orthorhombic CdGeN2 [Pna2_1], temperature: 300 by Boltzmann equation in PET-MAD, on a structure that the potential relaxed and DFT didn't => off-diagonal fraction κOD/κL at 300 K (phonon Boltzmann transport, MLFF) 0.61 %, 4-phonon scattering normalised by total scattering for heat-transporting modes at 300 K (phonon Boltzmann equation, MLFF) 4.8 %, κ-weighted median phonon MFP (MLIP, BTE, 300 K) 452.6 nm, BTE-calculated a-axis lattice thermal conductivity κL at T = 300 K using a machine learning potential (MLP) 22.91 W/m·K, lattice thermal conductivity along the b axis at 300 K from the Boltzmann transport equation with a machine-learning potential 27.42 W/m·K, phonon thermal conductivity along the c axis at 300 K from the BTE with an ML potential 26.69 W/m·K
EuTa2S4 [Pmm2], temperature: 300 by Boltzmann equation in PET-OMat, on a structure that the potential relaxed and DFT didn't => off-diagonal fraction κOD/κL at 300 K (phonon Boltzmann transport, MLFF) 0.36 %, 4-phonon scattering normalised by total scattering for heat-transporting modes at 300 K (phonon Boltzmann equation, MLFF) 10.3 %, κ-weighted median phonon MFP (MLIP, BTE, 300 K) 58.2 nm, BTE-calculated a-axis lattice thermal conductivity κL at T = 300 K using a machine learning potential (MLP) 18.02 W/m·K, lattice thermal conductivity along the b axis at 300 K from the Boltzmann transport equation with a machine-learning potential 5.45 W/m·K, phonon thermal conductivity along the c axis at 300 K from the BTE with an ML potential 9.81 W/m·K
monoclinic NaCuO2 [C2/m], temperature: 300 by Boltzmann equation in PET-MAD, on a structure that the potential relaxed and DFT didn't => off-diagonal fraction κOD/κL at 300 K (phonon Boltzmann transport, MLFF) 2.00 %, 4-phonon scattering normalised by total scattering for heat-transporting modes at 300 K (phonon Boltzmann equation, MLFF) 14.0 %, κ-weighted median phonon MFP (MLIP, BTE, 300 K) 25.8 nm, BTE-calculated a-axis lattice thermal conductivity κL at T = 300 K using a machine learning potential (MLP) 5.90 W/m·K, lattice thermal conductivity along the b axis at 300 K from the Boltzmann transport equation with a machine-learning potential 35.06 W/m·K, phonon thermal conductivity along the c axis at 300 K from the BTE with an ML potential 7.74 W/m·K
HfSn2O6 [Pnnm], temperature: 300, grain: 20 by Boltzmann equation in PET-MAD, on a structure that the potential relaxed and DFT didn't => off-diagonal fraction κOD/κL at 300 K (phonon Boltzmann transport, MLFF) 1.79 %, 4-phonon scattering normalised by total scattering for heat-transporting modes at 300 K (phonon Boltzmann equation, MLFF) 4.1 %, κ-weighted median phonon MFP (MLIP, BTE, 300 K) 78.8 nm, BTE-calculated a-axis lattice thermal conductivity κL at T = 300 K using a machine learning potential (MLP) 17.80 W/m·K, lattice thermal conductivity along the b axis at 300 K from the Boltzmann transport equation with a machine-learning potential 22.80 W/m·K, phonon thermal conductivity along the c axis at 300 K from the BTE with an ML potential 35.61 W/m·K
orthorhombic YRhO3 [Cmcm], temperature: 300 by Boltzmann equation in PET-MAD, on a structure that the potential relaxed and DFT didn't => off-diagonal fraction κOD/κL at 300 K (phonon Boltzmann transport, MLFF) 1.28 %, 4-phonon scattering normalised by total scattering for heat-transporting modes at 300 K (phonon Boltzmann equation, MLFF) 3.6 %, κ-weighted median phonon MFP (MLIP, BTE, 300 K) 42.8 nm, BTE-calculated a-axis lattice thermal conductivity κL at T = 300 K using a machine learning potential (MLP) 31.15 W/m·K, lattice thermal conductivity along the b axis at 300 K from the Boltzmann transport equation with a machine-learning potential 17.33 W/m·K, phonon thermal conductivity along the c axis at 300 K from the BTE with an ML potential 23.71 W/m·K
BaSr3OTe3 [P4/nmm], temperature: 300 by Boltzmann equation in PET-MAD, on a structure that the potential relaxed and DFT didn't => off-diagonal fraction κOD/κL at 300 K (phonon Boltzmann transport, MLFF) 7.85 %, 4-phonon scattering normalised by total scattering for heat-transporting modes at 300 K (phonon Boltzmann equation, MLFF) 14.0 %, κ-weighted median phonon MFP (MLIP, BTE, 300 K) 10.8 nm, BTE-calculated a-axis lattice thermal conductivity κL at T = 300 K using a machine learning potential (MLP) 3.57 W/m·K, lattice thermal conductivity along the b axis at 300 K from the Boltzmann transport equation with a machine-learning potential 3.57 W/m·K, phonon thermal conductivity along the c axis at 300 K from the BTE with an ML potential 0.83 W/m·K
orthorhombic Be2V2O7 [Pmn2_1], temperature: 300 by Boltzmann equation in PET-MAD, on a structure that the potential relaxed and DFT didn't => off-diagonal fraction κOD/κL at 300 K (phonon Boltzmann transport, MLFF) 5.24 %, 4-phonon scattering normalised by total scattering for heat-transporting modes at 300 K (phonon Boltzmann equation, MLFF) 17.7 %, κ-weighted median phonon MFP (MLIP, BTE, 300 K) 37.9 nm, BTE-calculated a-axis lattice thermal conductivity κL at T = 300 K using a machine learning potential (MLP) 3.99 W/m·K, lattice thermal conductivity along the b axis at 300 K from the Boltzmann transport equation with a machine-learning potential 5.67 W/m·K, phonon thermal conductivity along the c axis at 300 K from the BTE with an ML potential 6.22 W/m·K
tetragonal ReAlGe [I4mm], temperature: 300 by Boltzmann equation in PET-MAD, on a structure that the potential relaxed and DFT didn't => off-diagonal fraction κOD/κL at 300 K (phonon Boltzmann transport, MLFF) 0.25 %, 4-phonon scattering normalised by total scattering for heat-transporting modes at 300 K (phonon Boltzmann equation, MLFF) 4.6 %, κ-weighted median phonon MFP (MLIP, BTE, 300 K) 55.6 nm, BTE-calculated a-axis lattice thermal conductivity κL at T = 300 K using a machine learning potential (MLP) 20.10 W/m·K, lattice thermal conductivity along the b axis at 300 K from the Boltzmann transport equation with a machine-learning potential 20.10 W/m·K, phonon thermal conductivity along the c axis at 300 K from the BTE with an ML potential 20.49 W/m·K
monoclinic Bi2MnO4 [P2_1/c], temperature: 300 by Boltzmann equation in PET-OMat, on a structure that the potential relaxed and DFT didn't => off-diagonal fraction κOD/κL at 300 K (phonon Boltzmann transport, MLFF) 28.00 %, 4-phonon scattering normalised by total scattering for heat-transporting modes at 300 K (phonon Boltzmann equation, MLFF) 10.0 %, κ-weighted median phonon MFP (MLIP, BTE, 300 K) 9.3 nm, BTE-calculated a-axis lattice thermal conductivity κL at T = 300 K using a machine learning potential (MLP) 1.43 W/m·K, lattice thermal conductivity along the b axis at 300 K from the Boltzmann transport equation with a machine-learning potential 0.85 W/m·K, phonon thermal conductivity along the c axis at 300 K from the BTE with an ML potential 1.14 W/m·K
orthorhombic Gd2PdO4 [Cmce], temperature: 300 by Boltzmann equation in PET-OMat, on a structure that the potential relaxed and DFT didn't => off-diagonal fraction κOD/κL at 300 K (phonon Boltzmann transport, MLFF) 3.53 %, 4-phonon scattering normalised by total scattering for heat-transporting modes at 300 K (phonon Boltzmann equation, MLFF) 4.3 %, κ-weighted median phonon MFP (MLIP, BTE, 300 K) 35.3 nm, BTE-calculated a-axis lattice thermal conductivity κL at T = 300 K using a machine learning potential (MLP) 5.60 W/m·K, lattice thermal conductivity along the b axis at 300 K from the Boltzmann transport equation with a machine-learning potential 10.64 W/m·K, phonon thermal conductivity along the c axis at 300 K from the BTE with an ML potential 11.56 W/m·K
tetragonal BeGa2GeN4 [I-4], temperature: 300 by Boltzmann equation in PET-MAD, on a structure that the potential relaxed and DFT didn't => off-diagonal fraction κOD/κL at 300 K (phonon Boltzmann transport, MLFF) 0.14 %, 4-phonon scattering normalised by total scattering for heat-transporting modes at 300 K (phonon Boltzmann equation, MLFF) 1.8 %, κ-weighted median phonon MFP (MLIP, BTE, 300 K) 221.3 nm, BTE-calculated a-axis lattice thermal conductivity κL at T = 300 K using a machine learning potential (MLP) 74.48 W/m·K, lattice thermal conductivity along the b axis at 300 K from the Boltzmann transport equation with a machine-learning potential 74.48 W/m·K, phonon thermal conductivity along the c axis at 300 K from the BTE with an ML potential 67.45 W/m·K
Dy2Sn2O7 [Fd-3m], temperature: 300 by Boltzmann equation in PET-OMat, on a structure that the potential relaxed and DFT didn't => off-diagonal fraction κOD/κL at 300 K (phonon Boltzmann transport, MLFF) 21.87 %, 4-phonon scattering normalised by total scattering for heat-transporting modes at 300 K (phonon Boltzmann equation, MLFF) 13.0 %, κ-weighted median phonon MFP (MLIP, BTE, 300 K) 16.1 nm, BTE-calculated a-axis lattice thermal conductivity κL at T = 300 K using a machine learning potential (MLP) 2.49 W/m·K, lattice thermal conductivity along the b axis at 300 K from the Boltzmann transport equation with a machine-learning potential 2.49 W/m·K, phonon thermal conductivity along the c axis at 300 K from the BTE with an ML potential 2.49 W/m·K
tetragonal Sr3TeO6 [I4_1/a], temperature: 300 by Boltzmann equation in PET-MAD, on a structure that the potential relaxed and DFT didn't => off-diagonal fraction κOD/κL at 300 K (phonon Boltzmann transport, MLFF) 72.51 %, 4-phonon scattering normalised by total scattering for heat-transporting modes at 300 K (phonon Boltzmann equation, MLFF) 11.3 %, κ-weighted median phonon MFP (MLIP, BTE, 300 K) 1.2 nm, BTE-calculated a-axis lattice thermal conductivity κL at T = 300 K using a machine learning potential (MLP) 0.77 W/m·K, lattice thermal conductivity along the b axis at 300 K from the Boltzmann transport equation with a machine-learning potential 0.59 W/m·K, phonon thermal conductivity along the c axis at 300 K from the BTE with an ML potential 0.79 W/m·K
tetragonal Be2Si5N8 [P-42m], temperature: 300 by Boltzmann equation in PET-MAD, on a structure that the potential relaxed and DFT didn't => off-diagonal fraction κOD/κL at 300 K (phonon Boltzmann transport, MLFF) 0.18 %, 4-phonon scattering normalised by total scattering for heat-transporting modes at 300 K (phonon Boltzmann equation, MLFF) 1.5 %, κ-weighted median phonon MFP (MLIP, BTE, 300 K) 188.6 nm, BTE-calculated a-axis lattice thermal conductivity κL at T = 300 K using a machine learning potential (MLP) 163.50 W/m·K, lattice thermal conductivity along the b axis at 300 K from the Boltzmann transport equation with a machine-learning potential 163.50 W/m·K, phonon thermal conductivity along the c axis at 300 K from the BTE with an ML potential 118.28 W/m·K
trigonal CsTiWAsO8 [P3], temperature: 300 by Boltzmann equation in PET-MAD, on a structure that the potential relaxed and DFT didn't => off-diagonal fraction κOD/κL at 300 K (phonon Boltzmann transport, MLFF) 32.10 %, 4-phonon scattering normalised by total scattering for heat-transporting modes at 300 K (phonon Boltzmann equation, MLFF) 20.2 %, κ-weighted median phonon MFP (MLIP, BTE, 300 K) 2.8 nm, BTE-calculated a-axis lattice thermal conductivity κL at T = 300 K using a machine learning potential (MLP) 1.15 W/m·K, lattice thermal conductivity along the b axis at 300 K from the Boltzmann transport equation with a machine-learning potential 1.15 W/m·K, phonon thermal conductivity along the c axis at 300 K from the BTE with an ML potential 0.49 W/m·K
orthorhombic RbSr10SnBi2Sb7 [Iba2], temperature: 300 by Boltzmann equation in PET-MAD, on a structure that the potential relaxed and DFT didn't => off-diagonal fraction κOD/κL at 300 K (phonon Boltzmann transport, MLFF) 50.57 %, 4-phonon scattering normalised by total scattering for heat-transporting modes at 300 K (phonon Boltzmann equation, MLFF) 12.9 %, κ-weighted median phonon MFP (MLIP, BTE, 300 K) 12.2 nm, BTE-calculated a-axis lattice thermal conductivity κL at T = 300 K using a machine learning potential (MLP) 0.37 W/m·K, lattice thermal conductivity along the b axis at 300 K from the Boltzmann transport equation with a machine-learning potential 0.35 W/m·K, phonon thermal conductivity along the c axis at 300 K from the BTE with an ML potential 0.41 W/m·K
rhombohedral YCu2ScO4 [R-3m], temperature: 300 by Boltzmann equation in PET-MAD, on a structure that the potential relaxed and DFT didn't => off-diagonal fraction κOD/κL at 300 K (phonon Boltzmann transport, MLFF) 2.21 %, 4-phonon scattering normalised by total scattering for heat-transporting modes at 300 K (phonon Boltzmann equation, MLFF) 10.7 %, κ-weighted median phonon MFP (MLIP, BTE, 300 K) 78.4 nm, BTE-calculated a-axis lattice thermal conductivity κL at T = 300 K using a machine learning potential (MLP) 11.93 W/m·K, lattice thermal conductivity along the b axis at 300 K from the Boltzmann transport equation with a machine-learning potential 11.93 W/m·K, phonon thermal conductivity along the c axis at 300 K from the BTE with an ML potential 14.05 W/m·K
rhombohedral KScGa2O2N2 [R-3m], temperature: 300 by Boltzmann equation in PET-MAD, on a structure that the potential relaxed and DFT didn't => off-diagonal fraction κOD/κL at 300 K (phonon Boltzmann transport, MLFF) 1.15 %, 4-phonon scattering normalised by total scattering for heat-transporting modes at 300 K (phonon Boltzmann equation, MLFF) 7.4 %, κ-weighted median phonon MFP (MLIP, BTE, 300 K) 32.2 nm, BTE-calculated a-axis lattice thermal conductivity κL at T = 300 K using a machine learning potential (MLP) 24.89 W/m·K, lattice thermal conductivity along the b axis at 300 K from the Boltzmann transport equation with a machine-learning potential 24.89 W/m·K, phonon thermal conductivity along the c axis at 300 K from the BTE with an ML potential 6.64 W/m·K
monoclinic AcTeS [P2_1/c], temperature: 300 by Boltzmann equation in PET-MAD, on a structure that the potential relaxed and DFT didn't => off-diagonal fraction κOD/κL at 300 K (phonon Boltzmann transport, MLFF) 9.04 %, 4-phonon scattering normalised by total scattering for heat-transporting modes at 300 K (phonon Boltzmann equation, MLFF) 7.8 %, κ-weighted median phonon MFP (MLIP, BTE, 300 K) 9.7 nm, BTE-calculated a-axis lattice thermal conductivity κL at T = 300 K using a machine learning potential (MLP) 1.45 W/m·K, lattice thermal conductivity along the b axis at 300 K from the Boltzmann transport equation with a machine-learning potential 2.06 W/m·K, phonon thermal conductivity along the c axis at 300 K from the BTE with an ML potential 1.74 W/m·K
rhombohedral KScO2 [R-3m], temperature: 300 by Boltzmann equation in PET-MAD, on a structure that the potential relaxed and DFT didn't => off-diagonal fraction κOD/κL at 300 K (phonon Boltzmann transport, MLFF) 2.45 %, 4-phonon scattering normalised by total scattering for heat-transporting modes at 300 K (phonon Boltzmann equation, MLFF) 10.6 %, κ-weighted median phonon MFP (MLIP, BTE, 300 K) 15.9 nm, BTE-calculated a-axis lattice thermal conductivity κL at T = 300 K using a machine learning potential (MLP) 10.34 W/m·K, lattice thermal conductivity along the b axis at 300 K from the Boltzmann transport equation with a machine-learning potential 10.34 W/m·K, phonon thermal conductivity along the c axis at 300 K from the BTE with an ML potential 7.19 W/m·K
tetragonal LiBe2AlS4 [I-4], temperature: 300, grain: 20 by Boltzmann equation in PET-MAD, on a structure that the potential relaxed and DFT didn't => off-diagonal fraction κOD/κL at 300 K (phonon Boltzmann transport, MLFF) 0.25 %, 4-phonon scattering normalised by total scattering for heat-transporting modes at 300 K (phonon Boltzmann equation, MLFF) 5.6 %, κ-weighted median phonon MFP (MLIP, BTE, 300 K) 146.6 nm, BTE-calculated a-axis lattice thermal conductivity κL at T = 300 K using a machine learning potential (MLP) 40.80 W/m·K, lattice thermal conductivity along the b axis at 300 K from the Boltzmann transport equation with a machine-learning potential 40.80 W/m·K, phonon thermal conductivity along the c axis at 300 K from the BTE with an ML potential 35.80 W/m·K
HoIr3O6 [C2/m], temperature: 300 by Boltzmann equation in PET-OMat, on a structure that the potential relaxed and DFT didn't => off-diagonal fraction κOD/κL at 300 K (phonon Boltzmann transport, MLFF) 1.18 %, 4-phonon scattering normalised by total scattering for heat-transporting modes at 300 K (phonon Boltzmann equation, MLFF) 6.5 %, κ-weighted median phonon MFP (MLIP, BTE, 300 K) 48.9 nm, BTE-calculated a-axis lattice thermal conductivity κL at T = 300 K using a machine learning potential (MLP) 38.00 W/m·K, lattice thermal conductivity along the b axis at 300 K from the Boltzmann transport equation with a machine-learning potential 29.26 W/m·K, phonon thermal conductivity along the c axis at 300 K from the BTE with an ML potential 10.18 W/m·K
Rb2WSeO6 [Pnma], temperature: 300 by Boltzmann equation in PET-MAD, on a structure that the potential relaxed and DFT didn't => off-diagonal fraction κOD/κL at 300 K (phonon Boltzmann transport, MLFF) 31.10 %, 4-phonon scattering normalised by total scattering for heat-transporting modes at 300 K (phonon Boltzmann equation, MLFF) 16.2 %, κ-weighted median phonon MFP (MLIP, BTE, 300 K) 2.0 nm, BTE-calculated a-axis lattice thermal conductivity κL at T = 300 K using a machine learning potential (MLP) 1.77 W/m·K, lattice thermal conductivity along the b axis at 300 K from the Boltzmann transport equation with a machine-learning potential 0.47 W/m·K, phonon thermal conductivity along the c axis at 300 K from the BTE with an ML potential 0.46 W/m·K
tetragonal ZnGeP2 [I-42d], temperature: 300 by Boltzmann equation in PET-MAD, on a structure that the potential relaxed and DFT didn't => off-diagonal fraction κOD/κL at 300 K (phonon Boltzmann transport, MLFF) 1.00 %, 4-phonon scattering normalised by total scattering for heat-transporting modes at 300 K (phonon Boltzmann equation, MLFF) 10.0 %, κ-weighted median phonon MFP (MLIP, BTE, 300 K) 410.7 nm, BTE-calculated a-axis lattice thermal conductivity κL at T = 300 K using a machine learning potential (MLP) 39.96 W/m·K, lattice thermal conductivity along the b axis at 300 K from the Boltzmann transport equation with a machine-learning potential 39.96 W/m·K, phonon thermal conductivity along the c axis at 300 K from the BTE with an ML potential 39.29 W/m·K [measured: thermal conductivity = 35 W/(m K) (single crystal, in the basal plane), thermal conductivity = 36 W/(m K) (along c, 300 K)]